DFT results

crystal, symmetry, system, theory, remark, result, measured
InN5Sc4, "C2/m, No. 12", -, PBEsol, -, E_f -1.6 eV per atom, -
N4NaScZn4 (100) surface, "P2/m, No. 10", 11.5 Å thick, r2SCAN+D3(BJ), -, IP 3.7 eV, -
NaLiNb2O6, R3, "Mg substituting for Li, 1 in 4", PBEsol, -, energy of substitution -0.3 eV, -
AsSSbTe2, "R3m, No. 160", "2D sheet, N = 2 layers", PBE0@PBE, -, conduction band minimum below the vacuum level 3.8 eV, -
Ba2O6SnZr, "Fm-3m, No. 225", "neutral Zr vacancy defect, calculated in a cell of 40 atoms", PBE, "doubtful: the moment doesn't fit the electron count, so bands are partly filled on this k-mesh", calculated largest spacing between adjacent energy levels near the Fermi level 3.696 eV; calculated highest occupied to lowest unoccupied eigenvalue gap 0.000 eV, "undoped BaZr0.5Sn0.5O3 (alloy, Pm-3m): band gap = 4.2 eV (UV-vis diffuse reflectance at room temperature)"
matlockite-type BaBrF, "P4/nmm, No. 129", "neutral Br self-interstitial, calculated in a cell of 24 atoms", r2SCAN+rVV10, doubtful, total magnetization of the cell 0.333 Bohr magnetons; highest spin moment of any atom 0.120 Bohr magnetons, -
2H-VS2, P63/mmc, -, LDA (VWN), -, net magnetization 0.0 μB per atom, -
Al2InSb3 (11-20) surface, "P3m1, No. 156", 4.4 Å thick, PW91, -, conduction band minimum below the vacuum level 3.5 eV, -